Task: estimate the DFT-HSE06 result for trigonal BaGe2S5 (P31m).
Answer: computed energy band gap 2.51 eV

Task: estimate the DFT-HSE06 result for Os3Ga2Ge3 (P-1).
Answer: computed energy band gap 0.62 eV

Q: What does r²SCANh give for rhombohedral NbLaSr2O6 (R3)?
A: The computed energy band gap is 5.20 eV.

Q: What does an optimally tuned hybrid with spin-orbit coupling give for cubic ReLaCs2O6 (Fm-3m)?
A: The computed energy band gap is 3.27 eV.

Q: What does DD-r²SCANH with spin-orbit coupling give for 2H-WSeS (P6_3mc)?
A: The computed energy band gap is 1.63 eV.
Experimentally, WSeS (P3m1) has an optical gap of 1.89 eV (film, 1 layer, 4 K, reflectance contrast and photoluminescence).

Task: estimate the an optimally tuned hybrid with spin-orbit coupling result for orthorhombic TaLu3O7 (C222_1).
Answer: computed energy band gap 5.91 eV

Q: What does DFT-HSE06 give for monoclinic Sn3Zn3As2P4 (Cm)?
A: The computed energy band gap is 0.28 eV.

Q: What does DFT-HSE06 give for trigonal Bi2Cs3I6Cl3 (P-3m1)?
A: The computed energy band gap is 2.76 eV.
Experiment gives it a band gap of 2.07 eV.

Q: What does r²SCAN+rVV10 give for orthorhombic RuCo3P2 (Pmn2_1)?
A: The computed energy band gap is 0.00 eV.

Q: What does r²SCAN+U give for orthorhombic Fe2Ba3O6 (Imm2)?
A: The computed energy band gap is 0.44 eV.

Task: estimate the r²SCAN+D3 result for monoclinic Ir2TeI4 (Cm).
Answer: computed energy band gap 1.06 eV

Task: estimate the HSE06+D3 result for Hg4CdO5 (C2).
Answer: computed energy band gap 1.60 eV

Task: estimate the DFT-r2SCAN result for Ca3PtTl (Pmc21).
Answer: computed energy band gap 0.00 eV

Q: What does DFT-HSE06 give for RbMnBr3 (P63/mmc)?
A: The computed energy band gap is 4.62 eV.

Q: What does PBE0 give for KN3 (P3121)?
A: The computed energy band gap is 6.84 eV.

Task: estimate the G0W0 with spin-orbit coupling result for cubic SnCaCs2Br6 (Fm-3m).
Answer: computed energy band gap 5.05 eV

Task: estimate the DFT-HSE06 result for hexagonal Mg3SbN (P6_3/mmc).
Answer: computed energy band gap 0.00 eV
Measurements on Mg3SbN (Pm-3m) find a smallest direct gap of 1.3 eV (film, 295 K, optical absorption onset).

Q: What does DFT-HSE06 give for trigonal Sn2Cs3O3Br (P-3m1)?
A: The computed energy band gap is 2.89 eV.

Task: estimate the DFT-HSE06 result for tetragonal LiPF6 (P4_2nm).
Answer: computed energy band gap 10.56 eV

Q: What does DFT-HSE06 give for CsBiP2S6 (P21)?
A: The computed energy band gap is 3.24 eV.

Task: estimate the DFT-r2SCAN result for BaFe2Al9 (P6/mmm).
Answer: computed energy band gap 0.00 eV
Measurements on it find a band gap of 0 eV (hexagonal BaFe2Al9 type, metallic, no gap).

Q: What does DFT-r2SCAN give for cubic FeNa2O4 (Fd-3m)?
A: The computed energy band gap is 1.41 eV.

Q: What does DFT-HSE06 give for tetragonal Na11O4N (I4/m)?
A: The computed energy band gap is 1.41 eV.

Q: What does r²SCAN+U give for tetragonal FeNa4O5 (P4/n)?
A: The computed energy band gap is 0.68 eV.

Q: What does DFT-HSE06 give for CNCl (Pmmn)?
A: The computed energy band gap is 7.27 eV.

Task: estimate the r²SCAN+U result for Li5Fe3Si2O10 (P1).
Answer: computed energy band gap 1.17 eV

Task: estimate the QSGW result for chalcopyrite MgSiP2 (I-42d).
Answer: computed energy band gap 2.65 eV
Experimentally, MgSiP2 (I-42d) has a band gap of 2.03 eV (chalcopyrite).

Task: estimate the DFT-HSE06 result for monoclinic W2YLiO8 (C2/c).
Answer: computed energy band gap 6.12 eV

Task: estimate the DFT-HSE06 result for rhombohedral Cd2Ra3O3S2 (R3m).
Answer: computed energy band gap 2.60 eV

Q: What does DFT-HSE06 give for hexagonal Al5C3N (P6_3mc)?
A: The computed energy band gap is 1.62 eV.
In experiments on Al5C3N (alloy, P63/mmc), the band gap is 2.2 eV.

Q: What does DD-r²SCANH with spin-orbit coupling give for monoclinic KAsSeS (Cm)?
A: The computed energy band gap is 1.01 eV.

Task: estimate the an optimally tuned hybrid with spin-orbit coupling result for triclinic AgLiTe2F10 (P-1).
Answer: computed energy band gap 8.21 eV